When CaPd$_{2}$Ge$_{2}$ (space group I4/mmm, no. 139) is calculated with DFT-PBE, the ρ is 6.863 g cm⁻³, the mean nearest-neighbour (NN) spacing is 2.684 Å, the a is 4.361 Å, the lattice constant c is 10.13 Å and the avg. NN distance at the Pd site (4 neighbors) is 2.522 Å. Experiment gives it a = 4.322, c = 9.967 Å (ThCr2Si2-type tetragonal, 300 K, powder XRD). We ran DFT (r2SCAN) on Ta$_{5}$VN$_{3}$ (space group Cm, no. 8) and found that its ρ is 14.28 g cm⁻³, its mean nearest-neighbour (NN) spacing is 2.101 Å, its a is 5.213 Å, its cell length b is 9.109 Å, its lattice constant c is 4.889 Å and its β angle of the conventional unit cell is 91.36 deg. When CoNiSe$_{2}$ (space group P-3m1, no. 164) is calculated with DFT-PBEsol, the ρ is 7.957 g cm⁻³, the mean nearest-neighbour (NN) spacing is 2.427 Å, the a is 3.613 Å, the lattice constant c is 5.086 Å and the avg. NN distance at the Co site (8 neighbors) is 2.444 Å. When ordered Cd$_{0.5}$Zn$_{0.5}$S$_{0.5}$Se$_{0.5}$ (space group P3m1, no. 156) is calculated with DFT-PBE, the ρ is 4.839 g cm⁻³, the mean nearest-neighbour (NN) spacing is 2.487 Å, the a is 4.092 Å, the lattice constant c is 6.835 Å and the avg. NN distance at the Zn site (4 neighbors) is 2.462 Å.